Calculated properties

Task: estimate the r2SCAN, of the electrons alone, at long wavelengths result for orthorhombic CaHfO3 [Pnma].
Answer: linear birefringence 0.017 and optical index n 2.021

Task: estimate the PBE0, of the electrons alone, at long wavelengths result for HfCu₂Ca₂S₅ [C2/m, No. 12].
Answer: linear birefringence 0.197 and optical index n 2.518

Task: estimate the HSE06, on the structure from r2SCAN+U, of the electrons alone, at long wavelengths result for Mg3FeO4 [C2/m].
Answer: linear birefringence 0.036 and optical index n 1.835

Q: What does r2SCAN, of the electrons alone, at long wavelengths give for CaSr₃N₂Cl₂ [Cm, No. 8]?
A: The linear birefringence is 0.090 and the optical index n is 2.071.

Q: What does r2SCAN, of the electrons alone, at long wavelengths give for GaCd₂CuTe₄ [I4̄, No. 82]?
A: The linear birefringence is 0.023 and the optical index n is 3.065.

Task: estimate the PBE0, of the electrons alone, at long wavelengths result for α-Al₂O₃.
Answer: linear birefringence 0.006 and optical index n 1.740
As measured, Al2O3 (R-3c) has a size of the birefringence of 0.008 (corundum, ruby and sapphire varieties) and a refractive index of 1.76 (corundum, average value).

Q: What does PBE0, of the electrons alone, at long wavelengths give for corundum-type Ga₂O₃?
A: The linear birefringence is 0.029 and the optical index n is 1.956.
In the lab, Ga2O3 (R-3c) shows a refractive index of 2.01 (film, 269 nm, at 633 nm, spectroscopic ellipsometry).

Task: estimate the r2SCANh, of the electrons alone, at long wavelengths result for Zr₂N₂S [P6₃/mmc, No. 194].
Answer: linear birefringence 0.007 and optical index n 2.840

Q: What does PBE0, of the electrons alone, at long wavelengths give for alpha-CsCl?
A: The linear birefringence is 0.000 and the optical index n is 1.623.
Measurements on it find a refractive index of 1.642 (at 589 nm, coordination number 8).

Q: What does r2SCAN, of the electrons alone, at long wavelengths give for Al₅Sc₃O₁₂ [R3̄, No. 148]?
A: The linear birefringence is 0.036 and the optical index n is 1.913.

Task: estimate the r2SCAN, of the electrons alone, at long wavelengths result for GeSi₇ [P4̄3m, No. 215].
Answer: linear birefringence 0.000 and optical index n 3.469

Task: estimate the r2SCAN, of the electrons alone, at long wavelengths result for HfMgO₃ [R3̄, No. 148].
Answer: linear birefringence 0.136 and optical index n 1.926

Task: estimate the r2SCAN, of the electrons alone, at long wavelengths result for KSi₂N₃ [Cmc2₁, No. 36].
Answer: linear birefringence 0.087 and optical index n 2.045

Q: What does r2SCANh, of the electrons alone, at long wavelengths give for AlCaSiO₄F [C2/c, No. 15]?
A: The linear birefringence is 0.034 and the optical index n is 1.648.

Task: estimate the r2SCAN, of the electrons alone, at long wavelengths result for SnHgAg₂S₄ [Pmn2₁, No. 31].
Answer: linear birefringence 0.076 and optical index n 2.829

Task: estimate the r2SCANh, of the electrons alone, at long wavelengths result for ZnCa₃O₄ [P4/mmm, No. 123].
Answer: linear birefringence 0.010 and optical index n 1.930